Simulation summary

Task: estimate the HSE06 result for CdHg2ZnTe4 in I-4.
Answer: a-axis length 6.453 Å, c 12.92 Å, ρ 6.724 g cm⁻³, average distance from each atom to its closest neighbor 2.735 Å, min. Cd–1NN distance 2.834 Å and distance from cadmium to the furthest atom in its first coordination sphere 2.834 Å

Task: estimate the r2SCAN+D3(BJ) result for C12H12S4 in P2_1/c (at 8 gigapascals).
Answer: a-axis length 5.728 Å, b 12.47 Å, c 12.39 Å, ρ 2.135 g cm⁻³, average distance from each atom to its closest neighbor 1.232 Å and min. H–1NN distance 1.083 Å

Q: What does GGA-PBEsol give for KPrS2 in R-3m?
A: The a-axis length is 4.126 Å, the c is 21.76 Å and the ρ is 3.791 g cm⁻³.
Experiment gives KPrS2 (R-3m) a = 4.192, c = 21.892 Å.

Task: estimate the r²SCAN result for GeSc2S2Te2 in Imm2 (-0.75% [010] uniaxial strain).
Answer: a-axis length 5.496 Å, b 5.702 Å, c 11.18 Å, ρ 4.567 g cm⁻³, average distance from each atom to its closest neighbor 2.580 Å and min. Sc–1NN distance 2.523 Å

Task: estimate the GGA-PBEsol result for L12 Cu3Ag in Pm-3m.
Answer: a-axis length 3.715 Å, ρ 9.671 g cm⁻³ and average distance from each atom to its closest neighbor 2.627 Å

Q: What does HSE06 give for Li2MgBr4 in Cmmm (+1.6% [010] uniaxial strain)?
A: The a-axis length is 7.780 Å, the b is 11.22 Å, the c is 3.848 Å, the ρ is 3.538 g cm⁻³, the average distance from each atom to its closest neighbor is 2.690 Å and the min. Br–1NN distance is 2.667 Å.
In experiments on Li2MgBr4 (Cmmm), a = 7.779, b = 11.043, c = 3.865 Å (318 K, neutron powder diffraction, on the paper's own axes).

Q: What does r2SCAN+rVV10 give for SnHfMoS6 in P3m1?
A: The a-axis length is 3.524 Å, the c is 17.57 Å, the ρ is 5.146 g cm⁻³ and the average distance from each atom to its closest neighbor is 2.507 Å.

Task: estimate the GGA-PBEsol result for Lu2BiO2 in I4/mmm (at 2.5 gigapascals).
Answer: a-axis length 3.742 Å, c 12.92 Å, ρ 10.84 g cm⁻³, average distance from each atom to its closest neighbor 2.412 Å and mean bond length between the Lu site and its 4 nearest neighbours 2.163 Å
When Lu2BiO2 (I4/mmm) at ambient pressure is measured, a = 3.808 Å (powder).